Calculated properties

Q: What does r2SCAN+D3(BJ)-ATM give for Y2SiSe (R-3m)?
A: The density of electronic states g(E) within roughly 0.2 eV on either side of the Fermi level is 0.178 states/eV per atom and the Fermi-surface average of vF is 5.074 10⁵ m/s.

Q: What does B1WC give for rhombohedral Ba2LaTaO6 (R-3, No. 148) (under biaxial strain of -2.4% in the (10-10) plane)?
A: The calculated band gap Eg is 4.92 eV.

Task: estimate the N12 result for monoclinic CuIrS2 (P21/m, No. 11) (remark: doubtful).
Answer: heat of formation -0.24 eV per atom

Task: estimate the PET-OMAD-S (machine-learned potential) result for orthorhombic Be2PN3 (Cmc21, No. 36).
Answer: shear modulus (VRH average) 174.9 GPa, Hill Young's modulus EH 414.8 GPa, ω_max(Γ) of the simulation cell 1015 cm^-1, Poisson's ratio from the Hill-averaged bulk and shear moduli 0.186, longitudinal wave speed cL in a polycrystal 11.85 km/s and speed of sound (shear waves, polycrystal) 7.362 km/s

Task: estimate the HSE06 result for monoclinic LaAuS2 (P21/m, No. 11) (+3.6% strain along the [100] axis, no transverse cell relaxation).
Answer: calculated band gap Eg 2.34 eV

Task: estimate the LDA result for Cd5S4Te (I-4m2).
Answer: lowest zone-centre optic mode frequency (negative when imaginary) 29.59 cm^-1

Q: What does MACE-MPA-0+D3(BJ) (machine-learned potential) give for trigonal InGa3Te3S (P3m1, No. 156)?
A: The atomic volume is 28.9 A^3/atom.

Q: What does PET-OMat-S (machine-learned potential) give for tetragonal BaEu4Cd (P4/mmm, No. 123)?
A: The heat of formation is -0.11 eV per atom.

Task: estimate the PBEsol result for RhPdZnAl (P4mm).
Answer: atomic volume 13.5 A^3/atom

Task: estimate the r2SCAN result for cubic Y3InN (Pm-3m, No. 221).
Answer: density of electronic states g(E) within roughly 0.2 eV on either side of the Fermi level 0.396 states/eV per atom, direction-averaged Drude plasma frequency 3.138 eV and mean ρ0 × λ over crystal directions 22.98 10⁻¹⁶ Ω m²

Q: What does r2SCAN give for In2AlGaSe6 (P1) (at 4 GPa) (remark: without LO-TO splitting)?
A: The highest phonon wavenumber at q = 0 (without LO–TO splitting) is 422 cm^-1.

Q: What does HSE06 give for RuRh4Al5 (P4/mmm)?
A: The calculated band gap Eg is 0.00 eV.

Q: What does PET-OMAD-S+D3(BJ) (machine-learned potential) give for cubic platinum diselenide (Fd-3m, No. 227)?
A: The Tr(κL)/3 at 300 K is 19.79 W m-1 K-1 and the mean phonon thermal conductivity κph at 300 K, excluding phonon-isotope scattering is 20.31 W m-1 K-1.
In experiments on PtSe2 (P-3m1), the thermal conductivity is 38.9 W/(m K) (in the basal plane, 42 nm thick flake, from Eg mode, optothermal Raman).

Task: estimate the PBEsol result for NaCl-type indium monoselenide.
Answer: heat of formation -0.44 eV per atom
When InSe (R3m) is measured, the formation enthalpy is -118 kJ/mol (at 298 K).

Task: estimate the HSE06 result for orthorhombic Cs2Pd3Se4 (Fmmm, No. 69).
Answer: cell parameter a 6.575 angstrom, b-axis length 11.16 angstrom, cell parameter along the c axis 14.83 angstrom, crystal density 5.499 g cm⁻³ and nearest-neighbor distance averaged over all atoms 2.753 angstrom

Task: estimate the PBEsol result for tetragonal TiRh2Li (P4/mmm, No. 123).
Answer: intrinsic resistivity at 300 K 6.4 micro-ohm cm

Task: estimate the PBEsol result for orthorhombic BaSrSnS4 (Ama2, No. 40).
Answer: CBM effective mass 0.44 m_e

Q: What does r2SCAN give for tetragonal Li3BiS4 (I-42m, No. 121)?
A: The CBM effective mass is 0.77 m_e.

Q: What does PBEsol give for hexagonal VRuNi (P-6m2, No. 187)?
A: The θD from the mean sound velocity is 439.7 K.

Task: estimate the PBEsol result for monoclinic Ir2Bi2SeS (P21, No. 4) (remark: doubtful).
Answer: one-third of the trace of the high-frequency dielectric tensor 24.05 and polarization-averaged long-wavelength refractive index 4.904

Q: What does PBEsol give for KLi2SbS4 (I-42m)?
A: The harmonic mean of the directional hole effective masses is 2.080 m_e, the shear modulus (VRH average) is 14.31 GPa, the Hill Young's modulus EH is 36.48 GPa, the C11 is 54.94 GPa, the C12 is 25.02 GPa and the C13 is 17.96 GPa.

Task: estimate the r2SCAN+SOC result for rhombohedral RaBaSe2 (R-3m, No. 166).
Answer: atomic volume 38.3 A^3/atom

Task: estimate the r2SCAN result for tetragonal HfTaCd (P4/nmm, No. 129).
Answer: phonon contribution to the basal-plane electrical resistivity at 300 K 30.82 micro-ohm cm, phonon-limited resistivity along the c axis at 300 K 83.13 micro-ohm cm, λ 0.576 and average distance an electron travels between collisions at 300 K 5.431 nm

Q: What does r2SCAN+SOC give for Au3Zn (I4/mmm)?
A: The density of electronic states g(E) within roughly 0.2 eV on either side of the Fermi level is 0.300 states/eV per atom and the Fermi-surface average of vF is 11.29 10⁵ m/s.